Calculated properties

SevenNet-0 (machine-learned potential) predicts that Ba3Sc2Cu2O5Te2 [I4/mmm] has a volume of 19.3 Å³ per atom.
GGA-PBEsol predicts that Pd2NiSn [Fm-3m] has a volume of 14.8 Å³ per atom.
SevenNet-l3i5 (machine-learned potential) gives AlGa2NAs2 [Imm2, no. 44] (uniaxial strain ∥ [100]: +1.5%) a volume of 18.6 Å³ per atom.
r2SCAN meta-GGA gives SrNiRuGe2 [I-4m2, no. 119] (biaxial ε∥ = +3%, (001) plane) a volume of 18.9 Å³ per atom.
HSE06 hybrid DFT gives TaWV2P4 [Fmm2] a volume of 13.9 Å³ per atom.
GGA-PBEsol predicts that ZnO [F-43m, no. 216] (uniaxial strain ∥ [001]: +3%) has a volume of 11.8 Å³ per atom. In the lab, unstrained ZnO (P63mc) shows a volume of 11.90 Å³/atom (293 K, diffraction).
GFN1-xTB (tight binding) predicts that 2H-WSe2 (biaxial ε∥ = +1.5%, (0001) plane) has a volume of 19.3 Å³ per atom. Experimentally, unstrained WSe2 (P63/mmc) has a volume of 20.26 Å³/atom (diffraction).
SG4 gives ordered Ga0.4Al0.6As [R3m, no. 160] a volume of 22.7 Å³ per atom.
HSE06 hybrid DFT gives Ba4SeSH4 [Cmmm, no. 65] a volume of 23.5 Å³ per atom.
HSE06 hybrid DFT predicts that YCuAl5 [P4/mmm, no. 123] has a volume of 17.9 Å³ per atom.
MACE-MPA-0 (machine-learned potential) predicts that Pb4CdS3Se2 [I4mm, no. 107] has a volume of 27.2 Å³ per atom.
GGA-PBEsol gives CsCaP [P4/nmm, no. 129] (pressure: 2 GPa) a volume of 31.1 Å³ per atom.
rVV10 predicts that VSnS3Se [P3m1] has a volume of 21.8 Å³ per atom.
GGA-PBEsol predicts that Cu2ZnCl4 [I-42m] has a volume of 21.0 Å³ per atom.
r2SCAN meta-GGA gives Sc2HfIr2 [P-3m1, no. 164] a volume of 19.7 Å³ per atom.
vdW-DF-cx predicts that Ba2SrZn3O6 [C2, no. 5] has a volume of 16.2 Å³ per atom.